First-principles data

Formula, Symmetry, measured, Theory, Result
trigonal Ti₄Ta₅C₈Cl₂, "P3m1, No. 156", -, r2SCAN+rVV10, magnetic moment per atom 0.00 μ_B/atom
orthorhombic Mg₆Pd intermetallic, "Cmcm, No. 63", -, PBE, magnetic moment per atom 0.00 μ_B/atom
rhombohedral silver tin telluride Ag₂Sn₂Te₃, "R3̄m, No. 166", -, HSE06, calculated lowest direct bandgap 0.81 eV
β-Y2Si2O7, C2/m, "shear modulus 65 GPa, Young's modulus 188 GPa (beta (type C), ceramic, 300 K, nanoindentation)", r²SCAN, elastic shear modulus 62.4 GPa; Young's modulus 164 GPa